Calculated properties

| Crystal | Symmetry | System | Theory | Remark | Result | expt. |
|---|---|---|---|---|---|---|
| Na2Ag3Cl5 | C2/m | - | HSEsol | - | calculated E_g^dir 3.232 eV | - |
| orthorhombic MgGeN2 | Pna21 | (010) surface, 16.6 Å film | GGA-PBE | - | calculated E_g^dir 2.287 eV | MgGeN2 (Pna21): band gap 4.28 eV (film, optical transmittance) |
| Ag3In | - | (10-10) film, about 8 Å thick, with Au for the outermost In | DFT-LDA | - | electron work function 4.97 eV | - |
| SiGe | Iba2 | neutral Ge interstitial, 32-atom cell | DFT-LDA | - | density of states within about 0.4 eV of the Fermi energy 0.257 states/eV per atom | - |
| PtSe2 | - | sheet | DFT-LDA | doubtful: the average over energy may be far from the value at the Fermi level itself, and can even change the other way | density of states within about 0.4 eV of the Fermi energy 0.013 states/eV per atom | - |
| ZnCuO2 | P3m1 | - | GGA-PBEsol | - | cell parameter a 3.183 Å; unit-cell parameter c 5.255 Å; ρ 5.795 g/cm3; average nearest-neighbor distance ⟨d_NN⟩ 1.941 Å; minimum interatomic distance 1.934 Å | - |
| tetragonal BiOBr | P4/nmm | sheet, 3 layers | PBEsol+D3 | - | conduction band minimum below the vacuum level 4.94 eV | - |
| FeTi2S4 | C2/m | (001) surface, 10.0 Å film | GGA-PBEsol | doubtful: it includes the strain energy of another functional's geometry | surface energy per unit area 1.76 J/m² | - |
| Zn2GeO4 | I-42d | (110)-oriented surface, t_film = 10.1 Å | GGA-PBEsol | - | surface energy per unit area 0.96 J/m² | - |
| Ta4NbC5 | R-3m | - | DFT-LDA | - | cell parameter a 3.123 Å; unit-cell parameter c 38.24 Å | - |
| MoWGe2Si2 | P4mm | - | GGA-PBEsol | - | elastic stiffness constant C33 445.9 GPa; elastic stiffness constant C44 182.6 GPa; ν_H 0.177 | - |
| Ag2CO3 | P21/m | (001) surface, 14.8 Å film | GGA-PBEsol | - | valence band maximum below the vacuum level 6.17 eV | - |
| Pt2Pd2Br7Cl | - | sheet | DFT-LDA | doubtful: it includes the strain energy of another functional's geometry | mixing energy relative to isostructural PdPtCl4 and PdPtBr4 sheets 4.331 meV per atom | - |
| Pt4S4TeSe3 | - | Ga substitutional on Pt (next to 3 S and 3 Se) in a sheet, 25% Ga-doped | GGA-PBE | doubtful | electron work function 6.15 eV | - |
| α-PbO2-type GeO2 | - | (001)-oriented surface, t_film = 9.7 Å | PBE0@PBE | - | valence band maximum below the vacuum level 9.31 eV | - |
| delafossite CoPdO2 | - | - | GGA-PBE | - | cell parameter a 2.861 Å; unit-cell parameter c 17.83 Å; ρ 7.777 g/cm3; average nearest-neighbor distance ⟨d_NN⟩ 1.936 Å; minimum interatomic distance 1.912 Å | a = 2.831, c = 17.746 Å (delafossite 3R, hexagonal setting, powder X-ray diffraction) |
| rock-salt NbC | Fm-3m | O substituting for C, 1 in 16 | GGA-PBEsol | - | cell parameter a 4.452 Å; ⟨d⟩ from the doped site to its 6 NNs 2.361 Å; change in average atomic volume 0.296 % | - |
| ZnMgO2 | Pmc21 | (010)-oriented surface, t_film = 16.8 Å | optB86b-vdW | doubtful: it includes the strain energy of another functional's geometry | surface energy per unit area 1.50 J/m² | - |
| cubic GaSb | - | (110)-oriented surface, t_film = 8.8 Å | HSE06 hybrid DFT | - | calculated E_g^dir 1.456 eV | bulk GaSb (zincblende, F-43m): band gap 0.7 eV (300 K) |
| ZrTiCN | R3m | Hf substitutional on Zr, site fraction 1/7 | rev-vdW-DF2 | doubtful: it includes the strain energy of another functional's geometry | substitutional energy -0.17 eV | - |
| SnSiGe2O8 | C2 | - | r2SCAN+D3(BJ) | - | electron effective mass m* 0.53 m_e | - |
| Nb3CN2 | P6322 | - | WC | - | density of states within about 0.4 eV of the Fermi energy 0.342 states/eV per atom | - |
| TiS2 | P63/mmc | sheet, 2 layers | rVV10 | - | valence band maximum below the vacuum level 6.59 eV | - |
| Zn3CdSeSTe2 | Cm | Cl substitutional on S, site fraction 1/4 | GGA-PBE | - | substitutional energy 0.70 eV | - |
| MoTeSe | C2/m | - | rev-vdW-DF2 | doubtful | electron effective mass m* 0.60 m_e | - |
| Pt2GeSi | - | (100) film, thickness ≈ 8 Å, indexed as {110} in the underlying tetragonal cell, Sn substituted for the outermost Ge | RPBE | - | density of states within about 0.2 eV of the Fermi energy 0.360 states/eV per atom | - |
| GeP | C2/m | sheet, 2 layers thick | r2SCAN+rVV10 | doubtful: the k-mesh, or the interpolation on it, may be too coarse | valence band maximum below the vacuum level 5.11 eV | - |
| GeSi5 | I-4m2 | (100)-oriented surface, 5.9 Å slab, dangling bonds saturated with H | HSE06@PBE | - | calculated bandgap 2.20 eV | - |
| Tl4Se3S | Fmm2 | - | GGA-PBEsol | - | ΔE_f -0.24 eV per atom | - |
| Ga3In2Sb5 | P1 | neutral vacant In site (site 1 of 2), calculated in a cell of 30 atoms | r2SCAN meta-GGA | - | average nearest-neighbor outward relaxation at the defect site -0.414 Å; maximum displacement of a host atom from its unrelaxed position 0.490 Å | - |
| PbAgLi2 | F-43m | (110)-oriented surface, t_film = 4.7 Å | PET-MAD-S 1.6 (machine-learned potential) | - | surface energy per unit area 0.59 J/m² | - |
| Fe3CoPd4Ni4 | Pmm2 | - | revPBE | - | density of states within about 0.4 eV of the Fermi energy 0.785 states/eV per atom; spin polarisation in the vicinity of the Fermi level -62.19 %; maximum local spin moment 3.083 μ_B | - |